* Ti6Nb3FeRu2 in No. 65: HSE06 hybrid DFT (remark: doubtful: it includes the strain energy of another functional's geometry) E_f -0.27 eV atom⁻¹
* Ti2Cu3Al in No. 65: DFT (PBEsol) E_f -0.16 eV atom⁻¹
* FeCu2Al4 in No. 160, R3m ordering, 75% unlike pairs: PET-OMat-S (machine-learned potential) E_f -0.24 eV atom⁻¹
* ScAuSn in No. 62: DFT (PBEsol) E_f -0.67 eV atom⁻¹
* Zr2Ni3 in Cmce: OFR2 E_f -0.40 eV atom⁻¹
* SiSSe in No. 25: r²SCAN+D3(BJ) E_f -0.59 eV atom⁻¹
* IrPtNi3Al5 in No. 99: r²SCAN+rVV10 (remark: doubtful: it includes the strain energy of another functional's geometry) E_f -0.82 eV atom⁻¹
* wurtzite ZnSe in P63mc, started as wurtzite: MS2 (remark: doubtful: it includes the strain energy of another functional's geometry) E_f -0.65 eV atom⁻¹ [measured: ZnSe (F-43m): formation enthalpy = -163 kJ/mol, or -0.845 eV/atom (298 K)]
* Y5ScGa2O2 in No. 38: r2SCAN meta-GGA (remark: doubtful: it includes the strain energy of another functional's geometry) E_f -1.61 eV atom⁻¹
* CuCoGe in P-62m: DFT (PBEsol) E_f -0.10 eV atom⁻¹
* Ca2MgNi4Al3 in No. 115: LAK (remark: doubtful: it includes the strain energy of another functional's geometry) E_f -0.26 eV atom⁻¹
* Co6IrPt in No. 123: DFT-LDA (remark: doubtful: it includes the strain energy of another functional's geometry) E_f 0.08 eV atom⁻¹
* PdPtGe in No. 186: SCAN (remark: doubtful: it includes the strain energy of another functional's geometry) E_f -0.56 eV atom⁻¹
* YPd4Cu2Cd in No. 166: DFT (PBEsol) E_f -0.41 eV atom⁻¹
* MgCu2-type HfMo2: MACE-MPA-0 (machine-learned potential) E_f -0.18 eV atom⁻¹ [measured: formation enthalpy = -19.2 kJ/mol (powder, high-temperature direct synthesis calorimetry)]
* MoPt5 in P-62m: SCAN (remark: doubtful: it includes the strain energy of another functional's geometry) E_f -0.22 eV atom⁻¹
* Zr3Pd4Si4 in No. 71: MACE-MPA-0 (machine-learned potential) E_f -0.89 eV atom⁻¹
* BaSrPCl in No. 160: optB88-vdW E_f -2.01 eV atom⁻¹
* In3GaAl2P6 in No. 21: MS0 (remark: doubtful: it includes the strain energy of another functional's geometry) E_f -0.45 eV atom⁻¹
* Sn2PtS6 in No. 164: RPA@r²SCAN E_f -0.57 eV atom⁻¹
* B3N2As in No. 155: rSCAN (remark: doubtful: it includes the strain energy of another functional's geometry) E_f -0.61 eV atom⁻¹
* ScMnCu2 in No. 123: MACE-MPA-0 (machine-learned potential) (remark: doubtful: it relaxed to a cell whose proportions differ from the given one's by over 8%) E_f -0.03 eV atom⁻¹
* perovskite CdTiO3 in No. 62: optPBE-vdW (remark: doubtful: it includes the strain energy of another functional's geometry) E_f -2.46 eV atom⁻¹ [measured: CdTiO3 (phase not stated): formation enthalpy = -1231 kJ/mol (298 K)]
* IrPt4Ni3Si4 in No. 6: r2SCAN meta-GGA E_f -0.61 eV atom⁻¹
* Nb3MoCo3Al in No. 187: r2SCAN meta-GGA E_f 0.25 eV atom⁻¹
* Mn2IrCo2PdGa2 in P-4m2: DFT (PBEsol) E_f -0.27 eV atom⁻¹
* Si5C3Ge2 in No. 156: WC (remark: doubtful: it includes the strain energy of another functional's geometry) E_f 0.29 eV atom⁻¹
* RhNi7 in No. 225: GAM E_f 0.01 eV atom⁻¹
* MoCr2Ge in No. 40: r2SCAN meta-GGA E_f 0.06 eV atom⁻¹
* Ca2MnI6 in No. 148: rev-vdW-DF2 E_f -1.52 eV atom⁻¹
* Nb4MnCrB4 in No. 83: r²SCAN+rVV10 E_f -0.66 eV atom⁻¹
* RuNiCuAl in No. 99: rev-vdW-DF2 (remark: doubtful: it includes the strain energy of another functional's geometry) E_f -0.07 eV atom⁻¹